Computed values

When Sr<sub>2</sub>MoO<sub>5</sub> (space group C2/m, No. 12) is calculated with rev-vdW-DF2+U, the computed widest gap near the Fermi level is 3.054 eV and the computed gap between filled and empty levels is 3.054 eV. We ran RS-DDH on Bi incorporated on the In sublattice (Bi<sub>In</sub>) in InGaO<sub>3</sub> II (1 out of 6) and found that its computed widest gap near the Fermi level is 3.073 eV and its computed gap between filled and empty levels is 3.073 eV. Experiment gives undoped InGaO3 (β-Ga2O3 type, C2/m) a band gap of 3.3 eV (approximate). We ran TASK on MgCd<sub>2</sub>HgTe<sub>4</sub> (space group I-42m, No. 121) and found that its computed widest gap near the Fermi level is 1.853 eV and its computed gap between filled and empty levels is 1.853 eV. When MgCdZn<sub>6</sub>S<sub>8</sub> (space group P-42m, No. 111) is calculated with DD-RSH-CAM, the computed widest gap near the Fermi level is 3.912 eV and the computed gap between filled and empty levels is 3.912 eV. When a neutral vacant O site (Va<sub>O</sub>) (site 1 of 3) in ordered Hf<sub>0.75</sub>Zr<sub>0.25</sub>O<sub>2</sub> (space group C2/m, No. 12) (36-atom supercell) is calculated with BEEF-vdW, the computed widest gap near the Fermi level is 2.509 eV and the computed gap between filled and empty levels is 1.026 eV. When P incorporated on the O sublattice (P<sub>O</sub>) (site 2 of 2) in germanium oxide (GeO<sub>2</sub>) (space group I-4, No. 82) (1 out of 24) is calculated with RS-DDH, the computed widest gap near the Fermi level is 4.797 eV, the computed gap between filled and empty levels is 4.797 eV, the net spin moment of the cell is 1 μB and the largest spin moment on one atom is 0.498 μB. When undoped GeO2 (rutile, P42/mnm) is measured, the band gap is 4.6 eV (single crystal, spectroscopic ellipsometry). We ran vdW-DF-C09 on neutral antisite Hg on the Zn sublattice (Hg<sub>Zn</sub>) (site 4 of 5) in HgZn<sub>5</sub>S<sub>6</sub> (space group P3m1, No. 156) (48-atom supercell) and found that its computed widest gap near the Fermi level is 1.089 eV and its computed gap between filled and empty levels is 1.089 eV. When Ba2BiTaO6 (space group R-3) is calculated with B3PW91, the computed widest gap near the Fermi level is 3.990 eV and the computed gap between filled and empty levels is 3.990 eV. In the lab, Ba2BiTaO6 (R-3) shows a band gap of 3.2 eV (film, 40 nm, optical absorption).